First-principles data

orthorhombic PdNiSi2 (space group Pmn21), (010) plane strained biaxially by +2% by PET-MAD-S 1.6 (machine-learned potential) → volume 14 Å³ per atom
rhombohedral indium monotelluride (InTe) (space group R3m) by optB88-vdW → volume 38 Å³ per atom [measured: InTe (Fm-3m): volume 29.22 Å³/atom (diffraction)]